DFT results

monoclinic LiFeMoO4Cl (P21/m, No. 11) was studied in DFT (r2SCAN), where its volume equals 15.1 Å³/atom. In the lab, it shows a volume of 15.05 Å³/atom (diffraction). Within DFT (r2SCAN), orthorhombic K2Ir3ZnP4 (C222, No. 21) (spin-restricted) is found to have a volume of 20.3 Å³/atom.